[r²SCAN] silver indium telluride (AgInTe2) (No. 122): ΔEf = -0.38 eV/atom; vs observed: formation enthalpy -123 kJ/mol
[GGA-PBE] ZrTi3N2 (zirconium titanium nitride) (No. 38): ΔEf = -1.27 eV/atom
[PET-OMAD-S (machine-learned potential)] Mg2Cd intermetallic (No. 63): ΔEf = -0.09 eV/atom
[r²SCAN] WMoC (I41md): ΔEf = -0.05 eV/atom
[PET-MAD-S 1.6 (machine-learned potential)] NaSrP (sodium strontium phosphide) (No. 189): ΔEf = -1.01 eV/atom
[r²SCAN] HfV2NbN4 (P-6m2): ΔEf = -1.30 eV/atom
[DFT-LDA] NbAl2Ir intermetallic (No. 123): ΔEf = -0.51 eV/atom
[DFT-LDA] HgZnTe2 (P-4m2): ΔEf = -0.25 eV/atom
[DFT-LDA] Mg3S2 (R32): ΔEf = -0.66 eV/atom
[GGA-PBEsol] Y2LuB6 (R-3m): ΔEf = -0.66 eV/atom
[PET-MAD-S 1.6 (machine-learned potential)] HgCdS2 (mercury cadmium sulfide) (No. 156): ΔEf = -0.53 eV/atom
[GGA-PBEsol] ScAlN2 (scandium aluminum nitride) (No. 129): ΔEf = -1.65 eV/atom
[MS2] Na4HI3 (Pm-3m): ΔEf = -1.05 eV/atom
[r²SCAN] antifluorite lithium sulfide (No. 225): ΔEf = -1.52 eV/atom; vs observed: formation enthalpy -441.4 kJ/mol (298 K)
[r²SCAN] WNb intermetallic (No. 221): ΔEf = -0.04 eV/atom
[PET-OMat-S (machine-learned potential)] TiTaW2 (Cmm2): ΔEf = -0.01 eV/atom